First-principles data

crystal  space group  case  method  remark  result  expt.
orthorhombic YScSi2  Amm2, No. 38  -  PBEsol  -  mean atomic volume 19.4 Å³ per atom  -
cubic YRhTe  F-43m, No. 216  -2.4% biaxial strain in the (111) plane, other dimensions held  TM  -  computed bandgap energy 0.63 eV  -
orthorhombic BaVN3  Cmcm, No. 63  at 8 GPa  PBEsol+DMFT  -  largest persistent d-electron local moment in the paramagnet 0.000 Bohr magnetons; highest instantaneous on-site magnetic moment of the d electrons 1.626 Bohr magnetons  -
Ba2CaO3  Immm  -  BEEF-vdW  -  enthalpy of formation -2.73 eV/atom  -
ZrAuIn  F-43m  -2.25% biaxial strain in the (111) plane  r²SCAN  -  mean atomic volume 21.9 Å³ per atom  -
orthorhombic ordered Al0.5In0.25Ga0.25P0.25Sb0.75  Amm2, No. 38  -  AM05  -  enthalpy of formation -0.08 eV/atom  -
Ga5AlP5As  P3m1  -  r²SCAN  -  ρ_calc 4.047 g/cm³; average nearest-neighbor distance 2.373 Å; unit cell dimension a 3.869 Å; c 19.16 Å; average distance from the P site to its 4 nearest neighbors 2.370 Å  -
rhombohedral CaZn3O4  R-3m, No. 166  -  PBEsol  -  enthalpy of formation -1.75 eV/atom  -
tetragonal CsLiMgS2  I-4m2, No. 119  -  PBEsol  -  elastic stiffness constant C13 15.67 GPa; elastic stiffness constant C33 41.32 GPa; elastic stiffness constant C44 13.33 GPa; Poisson's ratio (Hill) 0.236; vL (polycrystal) 4.059 km/s; shear sound speed (polycrystalline) 2.386 km/s  -
monoclinic ordered Cs1.5Rb1.5Au2I  C2/m, No. 12  -  MS1  -  mixing energy relative to Cs3Au2I and Rb3Au2I in the Immm structure 2.788 meV per atom  -
tetragonal Cu2MnSiSe4  I-42m, No. 121  -  rMGGAC  -  magnetic moment per atom 0.62 Bohr magnetons per atom  -
NbO  Pm-3m  +3% biaxial strain in the (110) plane  SOGGA11  -  lowest optical phonon frequency at Γ (imaginary shown as negative) 68.81 cm⁻¹  -
TiSnSe4  C2/m  -  HSE06+D3(BJ)  -  computed bandgap energy 0.00 eV  -
rhombohedral Sc3O  R-3c, No. 167  -  HSE06  -  density of states N(E) averaged over approximately EF ± 0.2 eV 0.818 states/eV per atom  -
cubic HgTe  F-43m, No. 216  -  rev-vdW-DF2  without LO-TO splitting  maximum zone-center phonon frequency (no LO-TO splitting) 104 cm⁻¹  HgTe (zinc blende, F-43m): highest zone-centre phonon = 116 cm⁻¹ (film, 1.5 K, resonant Raman scattering)
monoclinic K2LaYO4  P2/m, No. 10  +1.12% shear strain between [010] and [001]  PBEsol  -  ε(0) 17.2  -
monoclinic ordered PtSi0.25Ge0.75  Cm, No. 8  -  PBEsol  without LO-TO splitting  maximum zone-center phonon frequency (no LO-TO splitting) 382 cm⁻¹  -
monoclinic Pt3TeS5  Cm, No. 8  +3% uniaxial strain along [010]  rVV10  -  mean atomic volume 20.8 Å³ per atom  -
K5H4Cl  Immm  -  r²SCAN  -  mean atomic volume 25.0 Å³ per atom  -
tetragonal ordered CdSn0.5Si0.5As2  I-4, No. 82  -  vdW-DF-C09  doubtful: the gap is so narrow that the bands may be crossed or inverted  computed min. direct gap 0.026 eV  -
orthorhombic TaAu5  Cmmm, No. 65  -  r²SCAN  -  ρ_calc 18.37 g/cm³; average nearest-neighbor distance 2.789 Å; unit cell dimension a 4.407 Å; length of lattice vector b 12.00 Å; c 3.986 Å; average distance from the Au site to its 12 nearest neighbors 2.928 Å  -
rhombohedral Ga5Al2P3Sb4  R3m, No. 160  -1.5% biaxial strain in the (0001) plane  PET-OMAD-S (machine-learned potential)  -  mean atomic volume 24.3 Å³ per atom  -
Ba2SrSeO6  Fm-3m  -  PET-OMAD-S (machine-learned potential)  -  K0 113 GPa  -
BaSrNb2O6  Fm-3m  at 10 GPa  r²SCAN  -  mean atomic volume 12.8 Å³ per atom  -
KCdI2Br  P4/mmm  -  LDA  -  enthalpy of formation -1.24 eV/atom  -
orthorhombic GaIn4As4N  Imm2, No. 44  -  PET-OMat-S (machine-learned potential)  -  enthalpy of formation -0.08 eV/atom  -
θ-Al2O3  -  -1% biaxial strain in the (001) plane  r²SCAN  -  strain energy Es 2.541 meV per atom; average in-plane normal stress (+ tensile, − compressive) -4.330 GPa  -
tetragonal Sr2Ir2GaSi  P4mm, No. 99  on the lattice of Sr2Ir2GaGe  LDA  -  density of states N(E) averaged over approximately EF ± 0.2 eV 0.493 states/eV per atom  -
Hf2SnGeO8  I-4m2  -  MACE-MPA-0+D3(BJ) (machine-learned potential)  -  shear sound speed (polycrystalline) 2.772 km/s; ΘD (elastic) 400.7 K  -
tetragonal B2NP  P-4m2, No. 115  +1.2% biaxial strain in the (110) plane  HSEsol  -  computed min. direct gap 2.074 eV  -
cubic Ba2TlTaO6  Fm-3m, No. 225  -  HSE06  -  computed bandgap energy 4.03 eV  -
tetragonal ScAu2Sb  P4/mmm, No. 123  -  PBEsol  doubtful  average nearest-neighbor distance 2.934 Å  -